Computed values

- WOCl4 (I4, no. 79), -0.5% biaxial strain in the (001) plane: rVV10 cell volume per atom 22.9 Å^3/atom [measured: unstrained WOCl4 (I4): volume = 23.94 Å³/atom (diffraction)]
- Ag4SrPbO4 (C2, no. 5): DFT (PBEsol) cell volume per atom 17.4 Å^3/atom
- Ruddlesden-Popper Sr2TiO4, +1.5% shear strain between [001] and [110]: PET-OMat-S (machine-learned potential) average κL at 300 K 4.411 W/(m K), basal-plane (⊥ c) lattice thermal conductivity at T = 300 K 5.093 W/(m K), lattice thermal conductivity in the c direction at 300 K 3.049 W/(m K), average lattice thermal conductivity of the isotopically pure crystal at 300 K 4.421 W/(m K) [measured: Sr2TiO4 (I4/mmm): thermal conductivity = 2.9 W/(m K) (film, 200 nm, along c, 295 K, time-domain thermoreflectance)]
- HfTa3Rh4 (Cm, no. 8), +1.6% biaxial strain in the (001) plane: r2SCAN meta-GGA DOS near EF (about ±0.2 eV) 0.789 states/eV per atom
- LuWO4 (P2/c, no. 13), at 10 GPa: r²SCAN+SOC cell volume per atom 11.2 Å^3/atom
- Ni2In-type CaF2: PET-MAD-S 1.6 (machine-learned potential) energy difference ΔE with respect to the fluorite structure 185.1 meV/atom
- Zn4RhCu (I4/mmm, no. 139): MACE-MPA-0 (machine-learned potential) cell volume per atom 16.9 Å^3/atom
- AlBNP (Pmc21, no. 26), +2% biaxial strain in the (001) plane: HSE12s calculated band-gap energy 1.36 eV
- Ta2AlC (R3m, no. 160): HSE06 hybrid DFT calculated band-gap energy 0.00 eV [measured: Ta2AlC (211 MAX phase, P63/mmc): band gap = 0 eV (a metal, no gap)]
- SnSSe (I41md, no. 109), +1.5% uniaxial strain along [110], other dimensions held: r2SCAN meta-GGA E_strain 1.140 meV/atom, tension-positive uniaxial stress 0.952 GPa
- Ca6Se3O2 (C2/m, no. 12): MACE-MPA-0 (machine-learned potential) lowest ω_opt(Γ) (< 0 if imaginary) 75.29 cm^-1
- Ba3MgO4 (Cmmm, no. 65): rigid-ion Morse (force field) lowest ω_opt(Γ) (< 0 if imaginary) -169.7 cm^-1
- Zn5Cu4 (I4/mmm, no. 139): SevenNet-l3i5 (machine-learned potential) (remark: doubtful: it relaxed to a cell whose proportions differ from the given one's by over 8%; without LO-TO splitting) highest-frequency Γ mode without LO–TO splitting 194 cm^-1
- TaMo6 (R-3m, no. 166), +2% biaxial strain in the (0001) plane: r²SCAN+SOC cell volume per atom 16.3 Å^3/atom
- Cs3GaF6 (P-1, no. 2): WC (remark: doubtful: it includes the strain energy of another functional's geometry) formation energy per atom -2.96 eV/atom
- Y2Pt2Zn (Immm, no. 71): DFT (PBEsol) lowest ω_opt(Γ) (< 0 if imaginary) 83.60 cm^-1, dimensionless electron–phonon coupling λel-ph 0.357, electronic mean free path ℓ at 300 K 6.240 nm
- Ga5AsSb4 (Cm): r2SCAN meta-GGA cell parameter a 14.16 Å, b 4.275 Å, c 10.46 Å, ρ 5.490 g/cm3, average nearest-neighbor distance 2.578 Å, interaxial angle β in the conventional cell 119.5 degrees
- Z-phase TaCrN (P4/nmm), +0.75% biaxial strain in the (001) plane: DFT-LDA DOS near EF (about ±0.2 eV) 0.373 states/eV per atom
- SrPb2O2Cl2 (C2/m, no. 12): r2SCAN meta-GGA (remark: doubtful) directionally averaged hole effective mass (harmonic mean) 2.628 m0
- CsCl-type InLa (Pm-3m, no. 221): DFT (PBEsol) cell volume per atom 29.5 Å^3/atom
- Ga7AlS8 (P3m1, no. 156): rVV10 lowest ω_opt(Γ) (< 0 if imaginary) 15.35 cm^-1
- La2AgAu (R3m, no. 160): WC calculated band-gap energy 0.00 eV
- Hg2Mg2Se3Te (P-4m2, no. 115), -0.8% biaxial strain in the (100) plane: HSE06 hybrid DFT calculated direct gap Eg,dir 0.972 eV, E_strain 0.855 meV/atom, average of the two in-plane principal stresses (tension taken as positive) -0.586 GPa
- Pd5Pb (R32): r2SCAN meta-GGA ρ 12.65 g/cm3, average nearest-neighbor distance 2.809 Å, cell parameter a 4.890 Å, c 14.06 Å, average Pb-site bond length (12 nearest neighbors) 2.841 Å